Simulation summary

[DFT (PBEsol)] NaLiTi2O4 (C2/m): minimum distance from O to its nearest neighbors = 2.030 angstrom, longest O bond length in the first coordination shell = 2.260 angstrom
[RPBE] MnTe (Fm-3m), +0.5% (111) biaxial strain (remark: not the ground state): DOS at the Fermi level = 0.490 states/eV per atom, ⟨v_F⟩ = 5.098 10⁵ m/s, spin polarisation near the Fermi level = 9.10 %, largest atomic spin magnetic moment = 4.420 μ_B, strain energy E_s = 0.223 meV/atom, half-trace of the in-plane stress tensor (compression negative) = 0.380 GPa; vs measured: unstrained MnTe (hexagonal NiAs type, P63/mmc): ordered moment 4.8 μB (for Mn, neutron diffraction)
[DFT (PBE)] SiGe (P-6m2), -1.5% (10-10) biaxial strain (remark: without LO-TO splitting): highest phonon wavenumber at q = 0 (without LO–TO splitting) = 471 cm⁻¹; vs measured: Si0.5Ge0.5 (diamond-type random alloy, Fd-3m): highest zone-centre phonon 490 cm⁻¹ (film, 300 K, Raman scattering)
[DFT (PBE)] Mg3Au (P63/mmc), +0.8% biaxial strain in the (0001) plane: ε_⊥ (normal to the (0001) plane) = -0.292 %
[PET-OMat-S+D3(BJ) (machine-learned potential)] Ga4TeSe2S (P3m1): E_f = -0.50 eV per atom
[TPSS] BaNi2PAs (P4mm), spins alternating (100) planes: magnetic moment per atom = 0.00 μB/atom
[DFT-LDA] rock-salt InN (Fm-3m), lattice fixed to that of ZrN: calculated minimum direct energy gap = 1.712 eV; vs measured: unstrained InN (P63mc): band gap 0.7 eV (photoluminescence)
[DFT-LDA] LiSbS2 (C2/c), -0.8% uniaxial strain parallel to [010] (remark: doubtful): strain energy E_s = 0.397 meV/atom, uniaxial normal stress (compression negative) = -0.783 GPa
[GW (G₀W₀@PBEsol)] alpha-AlF3 (R-3c): calculated band gap = 12.49 eV; vs measured: band gap 11.0 eV (approximate value)
[MACE-MPA-0 (machine-learned potential)] RbLuTi2O6 (Amm2): lowest optical phonon frequency at Γ (imaginary shown as negative) = 16.84 cm⁻¹
[WC] In3SbBi2 (P3m1) (remark: doubtful): N(E) within ~0.2 eV of E_F = 0.064 states/eV per atom
[hybrid DFT (HSE06)] YBiH2O4 (Pm): calculated minimum direct energy gap = 4.351 eV
[DFT (PBE)] AgCuSn (I4/mmm), -1.2% uniaxial strain parallel to [110]: N(E) within ~0.2 eV of E_F = 0.316 states/eV per atom, strain energy E_s = 0.594 meV/atom, uniaxial normal stress (compression negative) = -0.795 GPa
[GFN1-xTB (tight binding)] β-Si3N4, -2.4% (0001) biaxial strain, out-of-plane dimension fixed: calculated minimum direct energy gap = 5.778 eV; vs measured: unstrained Si3N4 (Fd-3m): band gap 5.05 eV
[GLLB-SC] CdZnS2 (P3m1): hole effective mass (harmonic mean over directions) = 0.492 m_e
[WC] Na2GeO3 (Cmc21), +3% biaxial strain in the (001) plane: m_e* = 0.42 m_e
[DFT (PBEsol)] Sr3AsCl3 (Pm-3m): E_f = -2.09 eV per atom
[DFT (PBEsol)] Li2CdSiTe4 (I-4), strained +4.5% in shear between [100] and [001] (remark: doubtful: it includes the strain energy of another functional's geometry): strain energy E_s = 2.873 meV/atom
[CHGNet 0.3.0 (machine-learned potential)] BaCaMn2O6 (P4/mmm) (remark: not the ground state; without LO-TO splitting): highest phonon wavenumber at q = 0 (without LO–TO splitting) = 396 cm⁻¹
[DFT-LDA] CsAsBr4 (Cmmm): calculated band gap = 1.52 eV
[DFT (PBEsol)] HFeO2 (C2/c): largest atomic spin magnetic moment = 3.601 μ_B; vs measured: HFeO2 (α (goethite), Pnma): ordered moment 4 μB (for Fe)
[optB88-vdW] In4Cl3Br (P4/mmm), under 1.5 GPa (remark: doubtful): m_e* = 0.17 m_e
[DFT (PBE)] WSn3S7Se, two-dimensional (2D) nanosheet (remark: doubtful): workfunction = 5.72 eV
[mBJ] TaNbN2 (Imm2): hole effective mass (harmonic mean over directions) = 0.209 m_e